Simulation summary

Within MS1, SrPbH2O2ClBr in P3m1 (-0.8% uniaxial strain along [11-20]) is found to have a calculated minimum direct energy gap of 4.094 eV. ordered In$_{0.75}$Al$_{0.125}$Ga$_{0.125}$Sb in #38 was studied in TASK, where its calculated minimum direct energy gap equals 0.619 eV. Within r²SCAN, Rb$_2$PbCd$_2$Se$_4$ in #12 (at a pressure of 2 GPa) is found to have a calculated minimum direct energy gap of 2.180 eV. Within HSE06+D3, LiCaCl$_3$ in #36 (shear strain of +2.25% between the [001] and [010] directions) is found to have a calculated minimum direct energy gap of 6.903 eV, an E$_{strain}$ of 0.557 meV per atom and a shear stress component of 0.340 GPa. KCuBi$_2$O$_2$Se$_2$ in #115 was studied in sX-LDA, where its calculated minimum direct energy gap equals 1.593 eV. Within HSE06, beta-Al$_2$TiO$_5$ (uniaxial [001] strain of +2%) is found to have a calculated minimum direct energy gap of 5.009 eV. AgZnNbO4 in I-4 (-0.75% biaxial strain in the (001) plane) was studied in r²SCAN, where its calculated minimum direct energy gap equals 2.973 eV. ordered Cd$_{0.75}$Mg$_{0.25}$S$_{0.5}$Te$_{0.5}$ in #25 was studied in HSE06, where its calculated minimum direct energy gap equals 1.690 eV. CaO$_2$ in #205 was studied in LDA, where its calculated minimum direct energy gap equals 3.466 eV. As measured, unstrained InGaS3 (P61) has a band gap of 2.73 eV (imaging spectroscopic ellipsometry). InGaS$_3$ in #36 ((010) biaxial strain, ε = -1.2%) was studied in HSE06+D3(BJ), where its calculated minimum direct energy gap equals 3.147 eV. Hf2SnGeO8 in Cmmm (on the lattice of Hf2TiGeO8) was studied in GW (G0W0 from r2SCAN), where its calculated minimum direct energy gap equals 4.339 eV. Within PBEsol, MgInF$_5$ in #15 is found to have a calculated minimum direct energy gap of 4.543 eV. In the lab, unstrained Zr0.5Ti0.5O2 (alloy, Pbcn) shows a band gap of 3.65 eV (diffuse reflectance at room temperature). ordered Zr$_{0.5}$Ti$_{0.5}$O$_2$ in #113 (uniaxial [001] strain of -1%) was studied in evGW0@r2SCAN, where its calculated minimum direct energy gap equals 4.460 eV. Within GW (G0W0 from r2SCAN), ordered Ag$_2$ZnSn$_{0.5}$Si$_{0.5}$O$_4$ in #1 is found to have a calculated minimum direct energy gap of 1.525 eV. Pb4S2SeTe in R3m was studied in r2SCAN50, where its calculated minimum direct energy gap equals 2.654 eV. C$_4$H$_5$NO$_4$S in #2 was studied in LDA, where its calculated minimum direct energy gap equals 3.490 eV.